DFT results

PBEsol predicts that Cr4Fe3RuN2 (I4/mmm) (remark: doubtful) has a volume per atom of 10.4 Å3/atom. PBEsol predicts that Sc3Ga2AlN6 (scandium gallium aluminum nitride) (No. 8) has a volume per atom of 12.4 Å3/atom. PBEsol gives NiAs-type MoN (No. 194) a volume per atom of 9.8 Å3/atom. In the lab, MoN (P63mc) shows a volume of 10.01 Å³/atom (diffraction). PET-OMat-S (machine-learned potential) predicts that NaYAsBr (No. 160) has a volume per atom of 28.1 Å3/atom. rev-vdW-DF2 gives SnZnSSe (No. 160) a volume per atom of 26.1 Å3/atom. PBE predicts that CsKLiLaCl6 (No. 119) has a volume per atom of 31.0 Å3/atom. PET-OMAD-S (machine-learned potential) gives ordered Ga0.5Al0.5Sb0.5As0.5 (No. 6) a volume per atom of 25.7 Å3/atom. PBEsol gives hcp Y (P63/mmc) a volume per atom of 31.3 Å3/atom. In experiments on Y (P63/mmc), the volume is 33.18 Å³/atom (diffraction).